Calculated properties

DFT-LDA gives trigonal ZrSSe (space group P3m1) an atomic volume of 22.2 A^3/atom.
DFT (PBE) predicts that trigonal Al2Ta3Ti3C4 (space group P3m1) has an atomic volume of 13.0 A^3/atom.
rigid-ion Morse (force field) gives theta-Al2O3 (ε_[001] = -1.2%, uniaxial) an atomic volume of 8.9 A^3/atom. As measured, unstrained Al2O3 (C2/m) has a volume of 9.37 Å³/atom (diffraction).
DFT (PBE) predicts that tetragonal TiZrSn2O6 (space group P4mm) has an atomic volume of 14.3 A^3/atom.